DFT results

## trigonal AuCuI2 [#156]
WC results
remark: without LO-TO splitting
maximum zone-center phonon frequency (no LO-TO splitting): 148 1/cm

## orthorhombic Pb2ZnF6 [#71]
rev-vdW-DF2 results
electron effective mass: 0.63 mₑ

## orthorhombic SrHgPBr [#25]
PBE+D3(BJ) results
electron effective mass: 0.28 mₑ

## KMo2S6 [Fd-3m]
MACE-MPA-0 (machine-learned potential) results
shear modulus (VRH average): 14.38 GPa
Young's modulus (Voigt–Reuss–Hill average): 36.71 GPa
elastic tensor component C11: 42.97 GPa
elastic tensor component C12: 19.60 GPa
elastic tensor component C44: 16.51 GPa
Voigt-Reuss-Hill Poisson ratio ν_VRH: 0.277

## orthorhombic Sr3Zr2TiO9 [#65]
AM05 results
electron effective mass: 0.65 mₑ

## orthorhombic GeSiO4 [#65]
DFT (LDA) results
lowest zone-center optical phonon frequency (negative if imaginary): 182.8 1/cm
mean electronic dielectric constant ε_∞: 3.810
long-wavelength refractive index n_∞ averaged over polarisation directions: 1.952

## cubic PbCaHfZrO6 [#216]
DFT-PBEsol results
electron effective mass: 0.37 mₑ

## δ-TiH2
DFT-r2SCAN results
lattice parameter a: 4.409 angstrom
ρ: 3.865 g/cc
avg. NN distance r_NN: 1.909 angstrom
shortest Ti–X distance (X in the first shell): 1.909 angstrom
maximum distance from Ti to its first-shell neighbors: 1.909 angstrom
experiment: a = 4.454 Å (CaF2 type), density 3.75 g/cm³ (fcc)

## HfZnO3 [R32], +2.25% uniaxial strain along [0001]
SevenNet-l3i5 (machine-learned potential) results
E_strain: 2.892 meV/atom
uniaxial normal stress (compression negative): 3.415 GPa

## rhombohedral NaBiTe2 [#166]
DFT-PBE results
remark: doubtful: it includes the strain energy of another functional's geometry
E_f: -0.54 eV/atom

## MoS2, two-dimensional crystal
Stillinger-Weber (force field) results
average in-plane Young's modulus Y_2D: 97.71 N/m

## CuAu-type CuInS2, uniaxial strain ε = -2% along [100]
DFT-PBE results
remark: without LO-TO splitting
maximum zone-center phonon frequency (no LO-TO splitting): 293 1/cm
experiment: unstrained CuInS2 (I-42d): highest zone-centre phonon 328 cm⁻¹ (infrared spectroscopy)

## monoclinic Hf3NiSi4 [#6], under 7.5 GPa
DFT-r2SCAN results
total DOS at the Fermi energy: 0.424 states/eV per atom

## tetragonal KSrZrNbO6 [#129], (001) in-plane biaxial strain of +2.25%
DFT-PBEsol results
remark: doubtful
electron effective mass: 0.44 mₑ

## orthorhombic ZrFe6Si6 [#65], uniaxial strain ε = +2.25% along [1-100]
DFT-r2SCAN results
calculated bandgap: 0.00 eV

## Heusler CuRh2Sn
DFT-PBE results
E_f: -0.33 eV/atom

## hexagonal TiWGe [#189], under 6 GPa
DFT-r2SCAN results
lattice parameter a: 6.973 angstrom
c-axis length: 3.262 angstrom
ρ: 11.04 g/cc
avg. NN distance r_NN: 2.573 angstrom
shortest W–X distance (X in the first shell): 2.475 angstrom
maximum distance from W to its first-shell neighbors: 2.587 angstrom

## LiCoSbO4 [Imma]
PBE+U results
V/N: 11.8 A^3/atom

## GaSb3N4 [P-43m]
PET-OMAD-S (machine-learned potential) results
remark: without LO-TO splitting
maximum zone-center phonon frequency (no LO-TO splitting): 463 1/cm

## α-quartz SiO2, (0001) in-plane biaxial strain of +2.25%
PET-OMAD-S (machine-learned potential) results
lowest zone-center optical phonon frequency (negative if imaginary): 108.3 1/cm

## CuSn3O4 [P4mm], at 6 GPa
DFT (LDA) results
V/N: 14.1 A^3/atom

## tetragonal BaLaAlO4 [#107], lattice fixed to that of SrLaAlO4
DFT-PBEsol results
remark: without LO-TO splitting
maximum zone-center phonon frequency (no LO-TO splitting): 674 1/cm

## tetragonal CaZnSn2 [#123]
LAK results
density of electronic states g(E) within roughly 0.2 eV on either side of the Fermi level: 0.445 states/eV per atom

## orthorhombic Nb2TiVO8 [#47], biaxially strained by +3% in the (001) plane, cell otherwise fixed
DFT-PBEsol results
calculated bandgap: 0.00 eV

## wurtzite MgTe, (11-20) in-plane biaxial strain of -1%
DFT-PBEsol results
E_strain: 1.026 meV/atom
⟨σ_∥⟩ (tension positive): -0.472 GPa

## rhombohedral In3AlO6 [#146], shear strain of +5.4% between the [1-100] and [0001] directions
MACE-MPA-0 (machine-learned potential) results
E_strain: 7.682 meV/atom
shear stress σ_s: 3.777 GPa

## BaCaSn2O6 [P4/mmm]
DFT-PBEsol results
E_f: -2.25 eV/atom

## cubic YTaReZn [#216], lattice fixed to that of ScTaReZn
DFT-PBEsol results
avg. NN distance r_NN: 2.767 angstrom
mean bond length between the Y site and its 8 nearest neighbours: 2.767 angstrom

## orthorhombic YSc5N6 [#47], (001) in-plane biaxial strain of -1.6%
PET-MAD-S 1.6 (machine-learned potential) results
E_strain: 8.604 meV/atom
⟨σ_∥⟩ (tension positive): -7.492 GPa

## trigonal Cu2InAlO4 [#164]
GW (G0W0 from PBE) results
calculated minimum vertical band gap: 2.371 eV

## trigonal PbHgS2 [#156]
DFT-r2SCAN results
electron effective mass: 0.20 mₑ

## monoclinic Dy3V3In [#11]
DFT-PBE results
lattice parameter a: 4.826 angstrom
b lattice parameter: 12.51 angstrom
c-axis length: 5.875 angstrom
conventional-cell β: 114.2 °